Computed values

According to SevenNet-0+D3(BJ) (machine-learned potential), In3GaTeSe3 (space group Cm) has a lowest optical phonon at the zone centre (negative if imaginary) of 23.41 cm⁻¹.
According to HSE06@PBE, the (100) surface of matlockite PbFCl (space group P4/nmm) (4.0 Å film) has a calculated band gap of 4.8 eV. As measured, bulk PbFCl (P4/nmm) has a band gap of 5.2 eV (single crystal, reflection spectroscopy).
At the DFT (PBEsol) level, a substitutional Zn impurity at the B site in tetragonal B2 Ca1 H8 (space group #84) (12.5% Zn doping) shows a mean distance from the doped site to its 4 nearest neighbours of 1.592 Å and a change in volume per atom of 6.008 %.
At the TASK level, Y2O2Te (space group I4/mmm) (remark: doubtful) shows a mean electron mass of 1.82 electron masses.